1. AgSbTe(0 1 0) surface [P-1]: r²SCAN+rVV10 surface energy σ 0.35 J m⁻²
2. Bi₃RuO₇ [C222₁]: r²SCAN total magnetic moment per atom 0.00 μB per atom
3. Mn₂FeNi₉ [P-3m1]: r²SCAN heat of formation -0.19 eV atom⁻¹
4. ScTi₄CoPd₁₄ [P4/mmm]: PBEsol bulk modulus 199 GPa
5. Ba2Sb [I4/mmm]: r²SCAN average volume per atom 43.7 Å^3/atom
6. Bi [R-3c]: r²SCAN+rVV10 average volume per atom 34.1 Å^3/atom; vs experiment: Bi (R-3m): volume = 35.07 Å³/atom (78 K, diffraction)
7. fluorite-type PbF₂: r²SCAN bulk modulus 77 GPa; vs experiment: bulk modulus = 60.7 GPa (β)
8. HfWO₅ [P2₁/c]: r²SCAN+rVV10 total magnetic moment per atom 0.00 μB per atom
9. ordered SnTe₀.₂₅S₀.₇₅ [Pm-3m]: r²SCAN+rVV10 shear elastic modulus 31 GPa, modulus of elasticity 78 GPa
10. Co9Pd [Amm2]: r²SCAN bulk modulus 202 GPa
11. Fe₆SeO₁₂ [R-3]: r²SCAN shear elastic modulus 75 GPa, modulus of elasticity 200 GPa
12. SiNF [Pca2₁], NM calculation: r²SCAN+rVV10 mass density 2.99 g/cm3, cohesive energy of the solid 5.73 eV atom⁻¹
13. Sn₂Se₃ [Pnma]: r²SCAN+rVV10 mass density 5.84 g/cm3, cohesive energy of the solid 3.46 eV atom⁻¹
14. AlRuO₃ [C2/c]: r²SCAN total magnetic moment per atom 0.00 μB per atom
15. Mn₇C [Pmm2]: r²SCAN (remark: the magnetic order is undecided) maximum on-site magnetic moment 4.31 μB, μ_0M_s 0.47 T, magnitude of the spin polarisation of the Fermi-level density of states 0.00 %, FM stabilisation energy against the most favourable competing order -199 meV per magnetic atom
16. Pb₂ZrO₅ [P2₁/c]: r²SCAN+rVV10 total magnetic moment per atom 0.00 μB per atom
17. CoRh₃O₆ [Pc]: r²SCAN+U heat of formation -1.03 eV atom⁻¹
18. Mg₂TaO₄ [Cm]: r²SCAN total magnetic moment per atom 0.00 μB per atom
19. DyPtAu(1 0 1) surface [Pnma]: r²SCAN electron work function 4.31 eV
20. Cu₅In₃(1 0 1) surface [Pmm2]: r²SCAN surface energy σ 0.87 J m⁻²
21. SrMgPF [P-3m1]: r²SCAN average volume per atom 20.6 Å^3/atom
22. Ga₄As₂O₉ [P321]: r²SCAN+rVV10 total magnetic moment per atom 0.00 μB per atom
23. Mn₂Pt [P4/mmm]: r²SCAN total magnetic moment per atom 0.69 μB per atom
24. GaSnNO₄ [P2₁]: r²SCAN+rVV10 average volume per atom 12.4 Å^3/atom
25. Nb₃NiSi₂ [Pnma]: r²SCAN mass density 7.13 g/cm3, ΔE vs. competing phases 132 meV/atom, cohesive energy of the solid 6.13 eV atom⁻¹, N(EF) 0.61 per eV per atom
26. Cs₃W₂Br₉ [P6₃/mmc]: HSEsol average volume per atom 33.1 Å^3/atom
27. Au₂TaF₃ [C2/m]: r²SCAN heat of formation -1.99 eV atom⁻¹
28. MgGe₂Bi₂ [Pm]: r²SCAN+rVV10 mass density 7.02 g/cm3, ΔE vs. competing phases 65 meV/atom, cohesive energy of the solid 3.05 eV atom⁻¹, N(EF) 0.08 per eV per atom
29. HfSnTe₃ [Pnma]: r²SCAN mass density 6.54 g/cm3, cohesive energy of the solid 3.98 eV atom⁻¹
30. Y₂NiSnSe₆ [P2₁/c]: r²SCAN mass density 6.04 g/cm3, ΔE vs. competing phases 74 meV/atom, cohesive energy of the solid 4.36 eV atom⁻¹
31. CsK₂CuGe₄ [Pnma]: r²SCAN heat of formation -0.20 eV atom⁻¹
32. Y5C [P63/mmc]: r²SCAN mass density 4.45 g/cm3, ΔE vs. competing phases 10 meV/atom, cohesive energy of the solid 4.90 eV atom⁻¹, N(EF) 0.50 per eV per atom